Simulation summary

- Pb2SeSO6 (space group Pm): PBEsol computed band gap 2.89 eV
- In2SbAs (space group P-4m2), (100) surface, 11.4 Å film: optB88-vdW ionization energy 4.65 eV
- Ta<sub>3</sub>WMo<sub>2</sub> (space group Amm2): PBEsol density of states within about 0.4 eV of the Fermi level 0.694 states/eV per atom
- ordered Si<sub>0.5</sub>Ge<sub>0.5</sub> (space group R-3m), (0001) facet, 19.2 Å thick hydrogen-passivated film: WC (remark: doubtful: it includes the strain energy of another functional's geometry) surface energy relative to the bulk and H2 molecules 0.209 J/m²
- Ti<sub>2</sub>Cu (space group I4/mmm), Hf substituting for Ti (Hf<sub>Ti</sub>), 1 out of 18: PET-OMAD-S (machine-learned potential) substitution energy 0.09 eV
- SnO2 (space group P63mc), sheet, 5 layers: r2SCAN+D3(BJ) (remark: doubtful) hole mass (harmonic mean over directions) 6.975 m_e
- CrTe (chromium monotelluride), (10-10)-oriented film, roughly 10 Å in thickness, outermost Te sites occupied by Se: PBE net magnetic moment 1.88 μB/atom
- GeSi7 (space group Cmm2): HSE06@PBE computed smallest direct gap 0.942 eV
- Pd<sub>2</sub>Ni<sub>3</sub> (space group I4/mmm): MEAM (force field) (remark: without LO-TO splitting) highest zone-center phonon frequency 282 cm-1
- Ag<sub>2</sub>Au (space group C2/c): optB88-vdW density of states within about 0.4 eV of the Fermi level 0.261 states/eV per atom
- ScInN2 (space group P2/m): GW (G₀W₀@PBE) computed band gap 2.51 eV
- Mg3CdZn2O6 (space group P3m1), In substituting for Zn (site 2 of 2), 1 in 6: PBE (remark: doubtful) substitution energy 0.77 eV
- AlB2-type yttrium diboride: PBEsol density of states within about 0.4 eV of the Fermi level 0.336 states/eV per atom
- L11 PtPd (space group R-3m), (11-20) facet, d<sub>slab</sub> = 5.5 Å: PBE (remark: doubtful: it includes the strain energy of another functional's geometry) surface energy 1.80 J/m2
- WC-type molybdenum phosphide, (11-20) facet, d<sub>slab</sub> = 9.6 Å: vdW-DF-C09 computed band gap 0.00 eV; vs observed: bulk MoP (P-6m2): band gap 0 eV (a metal, no gap)
- LuIn<sub>3</sub> (space group Pm-3m), (111) facet, d<sub>slab</sub> = 5.2 Å: PBE computed band gap 0.00 eV; vs observed: bulk LuIn3 (Pm-3m): band gap 0 eV (a metal, no gap)